DFT results

## BaCd2P2 in P-3m1, -2.4% (0001) biaxial strain, out-of-plane dimension fixed
HSE06@PBE results
calculated smallest direct gap: 1.496 eV
measured: unstrained BaCd2P2 (P-3m1): band gap = 1.51 eV (extrapolated with Varshni's formula, for 0 K, by photoluminescence)

## SnBi2S2Te2 in I-4m2
DFT (PBE) results
density: 6.684 g/cm³
mean distance to the nearest neighbour: 2.936 Å
lattice constant a: 6.126 Å
lattice constant c: 11.33 Å
mean distance from the Bi site to its first shell of neighbours: 3.029 Å

## rutile GeO2
rigid-ion Morse (force field) results
volume: 9.4 Å³ per atom
measured: volume = 9.20 Å³/atom (diffraction)

## ordered Ga0.5Al0.5P in P-4m2
DFT (PBE) results
shear modulus (Hill average): 47.99 GPa
Young's modulus (Hill average): 119.2 GPa
elastic constant C11: 150.4 GPa
elastic constant C12: 27.02 GPa
elastic constant C13: 54.11 GPa

## MoWO5 in Amm2
DFT (PBE) results
volume: 13.3 Å³ per atom

## Sc4AlN5 in I4/mmm, -2% uniaxial strain along [100]
SevenNet-l3i5+D3(BJ) (machine-learned potential) results
energy relative to the unstrained cell: 5.094 meV/atom
uniaxial stress, positive in tension: -7.692 GPa

## ordered AlP0.75As0.25 in Amm2
DFT-LDA results
remark: without LO-TO splitting
highest zone-center phonon frequency: 431 cm⁻¹

## Rb2PbSnIBr5 in Pmmm
MACE-MPA-0 (machine-learned potential) results
volume: 43.5 Å³ per atom